First-principles data

At the r2SCAN with HSE06 band edges level, P on Si's site in thortveitite (Sc2Si2O7) (space group C2/m) shows a (+1/0) defect level above the top of the valence band of 5.43 eV and a (+1/0) defect level below the bottom of the conduction band of 0.96 eV.
At the DFT (r2SCAN) level, a dilute solid solution of copper in Pd8Te (space group No. 139) (remark: it replaces Te; with a chemical potential of -1.25 eV for the replaced atom) shows a heat of solution with respect to the pure elemental solute of -0.29 eV.
At the r2SCAN+rVV10 with HSE06 band edges level, K on Cs's site in CsKZrS3 (space group C2/c) (in the growth that favours it most) (remark: further charges may be stable) shows an E_f(q = 0, E_F = E_VBM) of 0.28 eV.
At the r2SCAN with HSE06 band edges level, a sulfur-on-selenium antisite in Sc2Se2S (space group No. 12) (in the growth that favours it most) shows a formation energy with the Fermi level at midgap of 0.06 eV.
According to hybrid DFT (HSE06), a vacancy on the gallium sublattice next to hydrogen in an interstitial position in monoclinic Ga2O3 (remark: v_Ga–H_i(+2) can rearrange into a lower defect; the host may rearrange around v_Ga–H_i(+2); v_Ga–H_i can rearrange into a lower defect; shallow levels aren't counted) has a highest stable charge state of 2 e.
At the r2SCAN with HSE06 band edges level, Ni on Zn's site in Zn2VN3 (space group Cmc21) (in equilibrium with the phases into which the crystal would decompose) (remark: further charges may be stable) shows an E_f(q = +2, E_F = E_VBM) of 1.97 eV, an E_f(q = +1, E_F = E_VBM) of 1.47 eV, an E_f(q = 0, E_F = E_VBM) of 2.43 eV, an E_f(q = -1, E_F = E_VBM) of 4.50 eV and an E_f(q = -2, E_F = E_VBM) of 7.10 eV.
At the hybrid DFT (HSE06) level, the (101) surface of CsAgF3 (space group No. 140) (terminated by half a layer of F over half a layer of Ag, half a layer of F and CsF, from the bulk band edges) shows an IP of 7.02 eV.
Measurements on LaB3O6 (C2/c) find a volume of 10.60 Å³/atom (diffraction). At the DFT (r2SCAN) level, LaB3O6 (space group No. 15) shows an average volume per atom of 10.6 A^3/atom.
At the DFT (r2SCAN) level, the (0001) surface of CaSiTeO6 (space group P312) (ending in half a plane of Ca over 3 O) shows a surface formation energy of 1.15 J/m2.
According to DFT (r2SCAN), the (01-11) surface of U2N2Se (space group P-3m1) (ending in N over U) has an outward displacement of the outermost N atoms relative to the slab centre of -0.17 Å.
According to hybrid DFT (HSE06), a silicon-on-carbon antisite next to a silicon-on-carbon antisite in 4H-SiC (space group No. 186) (remark: shallow levels aren't counted) has a highest stable charge state of 2 e and a lowest charge at which the defect is stable of 0 e.
At the r2SCAN with HSE06 band edges level, a chromium-on-calcium substitution in CaAgP (space group No. 189) shows a (0/-1) defect level above the top of the valence band of 0.12 eV and a (0/-1) defect level below the bottom of the conduction band of 0.04 eV.
At the r2SCAN with HSE06 band edges level, a vacancy on the barium sublattice in BaZrO3 (space group No. 167) shows a (-1/-2) defect level above the top of the valence band of 0.65 eV and a (-1/-2) defect level below the bottom of the conduction band of 4.06 eV.
According to hybrid DFT (HSE06), Ho2Te5O13 (space group No. 2) (remark: 4f levels left out) has a theoretical energy band gap of an isolated layer of 4.34 eV.
At the r2SCAN with HSE06 band edges level, a carbon-on-phosphorus substitution in chalcopyrite ZnGeP2 (space group No. 122) shows a (0/-1) defect level above the top of the valence band of 0.03 eV and a (0/-1) defect level below the bottom of the conduction band of 1.86 eV.
At the r2SCAN+rVV10 with HSE06 band edges level, K on In's site in zinc-blende InAs (space group F-43m) (in the growth that favours it most) (remark: further charges may be stable) shows an E_f(q = 0, E_F = E_VBM) of 2.88 eV, an E_f(q = -1, E_F = E_VBM) of 3.42 eV and an E_f(q = -2, E_F = E_VBM) of 4.13 eV.